| crystal | space group | case | theory | remark | result | lab value |
|---|---|---|---|---|---|---|
| LaBiAl2O6 | Imm2 | - | HSE06 hybrid DFT | - | a-axis length 5.365 Å; b 7.522 Å; c 5.417 Å; theoretical density 7.564 g/cc; average nearest-neighbor distance 1.976 Å; minimum first-shell distance around Bi 2.342 Å | - |
| Cu2Cd2Ca3As4 | No. 164 | -2.25% biaxial strain in the (11-20) plane, other dimensions held | HSE06 hybrid DFT | - | computed smallest valence-to-conduction band gap at the same k-point 1.063 eV; elastic strain energy 10.16 meV/atom; mean in-plane normal stress in the tension-positive convention -3.481 GPa | - |
| Cu4MnMgSi2S8 | No. 6 | - | r2SCAN meta-GGA | - | harmonic mean of the directional hole effective masses 0.792 m₀; max. Γ phonon freq. (computed cell) 514.3 cm^-1; largest on-site spin moment 4.325 Bohr magnetons; ΔH_mix relative to MgCu2SiS4 (Pmn21) and MnCu2SiS4 (Pmn21) 0.076 meV/atom | - |
| BeO | P42/mnm | +1.5% uniaxial strain along [100] | DFT (PBEsol) | - | frequency of the lowest Γ-point optical mode (negative values denote imaginary frequencies) 184.0 cm^-1; mean electronic dielectric constant ε∞ 3.050; orientationally averaged refractive index in the long-wavelength limit 1.747 | unstrained BeO (hexagonal, P63mc): refractive index = 1.72 (at 589 nm); unstrained BeO (wurtzite, P63mc): electronic permittivity = 2.95 |
| Sr6Cu2AuBi3 | Immm | - | PET-MAD-S 1.6 (machine-learned potential) | without LO-TO splitting | maximum zone-center phonon frequency (no LO-TO splitting) 125 cm^-1 | - |
| SnCdPb3S5 | No. 160 | - | PET-OMat-S (machine-learned potential) | without LO-TO splitting | maximum zone-center phonon frequency (no LO-TO splitting) 240 cm^-1 | - |
| zincblende NiN | - | on the lattice of MnN | DFT (PBEsol) | - | mean density of states in a window of roughly ±0.2 eV centred on EF 0.846 states/eV per atom; mean Fermi speed 5.091 10⁵ m/s; largest on-site spin moment 0.000 Bohr magnetons | - |
| Sn4SSeTe2 | No. 25 | on the lattice of Pb4SSeTe2 | r2SCAN meta-GGA | - | average nearest-neighbor distance 2.924 Å; average nearest-neighbor distance at the 6-coordinate Sn site 3.174 Å | - |
| Ca2AsN3 | No. 36 | - | r2SCAN+D4 | - | electron effective mass 0.92 m₀ | - |
| ordered MnIn0.5Ga0.5 | No. 123 | - | MS2 | - | ΔEf -0.06 eV per atom | - |
| Au3Mg2Sb | No. 164 | - | DFT (PBEsol) | without LO-TO splitting | maximum zone-center phonon frequency (no LO-TO splitting) 250 cm^-1 | - |
| CdAg2SiSeTe3 | No. 8 | - | HSE06 hybrid DFT | - | V/N 30.2 Å³/atom | - |
| Ga4PAs3 | P-4m2 | - | DFT-LDA | - | V/N 21.3 Å³/atom | - |
| As2SSe2 | No. 71 | - | r2SCAN meta-GGA | - | mean density of states in a window of roughly ±0.4 eV centred on EF 0.340 states/eV per atom | - |
| Ca2SrSi | No. 123 | - | DFT (PBEsol) | without LO-TO splitting | maximum zone-center phonon frequency (no LO-TO splitting) 214 cm^-1 | - |
| wurtzite CdS | No. 186 | - | DFT (PBEsol) | - | V/N 24.8 Å³/atom | volume = 25.12 Å³/atom (diffraction) |
| Sn2TiSr3O9 | No. 164 | - | DFT (PBEsol) | - | V/N 12.8 Å³/atom | - |
| InAlNa2H8 | No. 38 | - | PBEsol+D3(BJ) | - | electron effective mass 0.66 m₀ | - |
| hafnon (HfSiO4) | - | -1% uniaxial strain along [110] | HSE06 hybrid DFT | - | computed band gap 7.24 eV | unstrained HfSiO4 (amorphous): band gap = 6.0 eV |
| AlSiS3 | C2/m | - | rVV10 | - | harmonic mean of the directional hole effective masses 0.866 m₀; G_VRH 17.41 GPa; VRH-averaged elastic modulus E 43.29 GPa; max. Γ phonon freq. (computed cell) 546.7 cm^-1; VRH Poisson's ratio 0.243 | - |
| Ga2Al2P3Bi | No. 156 | - | DFT (PBEsol) | - | mean density of states in a window of roughly ±0.2 eV centred on EF 0.158 states/eV per atom; G_VRH 27.53 GPa; VRH-averaged elastic modulus E 72.95 GPa; c11 104.4 GPa; c12 55.86 GPa; c13 43.88 GPa | - |
| As2SiO5 | Cmc21 | - | HSE06 hybrid DFT | doubtful: this method may have relaxed the cell to another structure than the given one | V/N 15.0 Å³/atom | - |
| Fe2CoIr6 | P-31m | - | SevenNet-l3i5 (machine-learned potential) | - | aggregate shear-wave velocity VS 2.484 km/s; Debye temperature from elastic constants 346.7 K | - |
| ZrInSeS | R3m | - | HSE06 hybrid DFT | without LO-TO splitting | maximum zone-center phonon frequency (no LO-TO splitting) 319 cm^-1 | - |
| Hf2MgC | No. 194 | - | sX-LDA | - | computed band gap 0.00 eV | - |
| TiSc2Se4 | No. 65 | - | DFT (PBEsol) | - | net magnetic moment μ 0.11 Bohr magnetons per atom | - |
| InAlZn4Sr2Si2 | No. 5 | - | rMS-RPBEl | - | mean density of states in a window of roughly ±0.2 eV centred on EF 0.223 states/eV per atom | - |
| WO3 | No. 14 | +3.6% shear strain between [001] and [010] | DFT (PBEsol) | - | elastic strain energy 2.110 meV/atom; σ_shear 1.398 GPa | - |
| Rh3P3ICl5 | No. 157 | - | MACE-MPA-0+D3(BJ) (machine-learned potential) | - | G_VRH 9.66 GPa; VRH-averaged elastic modulus E 26.58 GPa; max. Γ phonon freq. (computed cell) 460.5 cm^-1; ΔH_mix relative to RhPCl2 (P3m1) and RhPI2 (P3m1) 22.93 meV/atom; VRH Poisson's ratio 0.376 | - |
| CsHF | C2/m | -1.5% uniaxial strain along [100] | vdW-DF3-opt1 | - | elastic strain energy 0.720 meV/atom; applied uniaxial stress (σ > 0 for tension) -0.713 GPa | - |
| Pb4P2IBr | No. 10 | - | PBEsol+SOC | - | ΔEf -0.28 eV per atom | - |
| Cr5V3 | No. 123 | - | HISS+SOC | - | computed band gap 0.00 eV | - |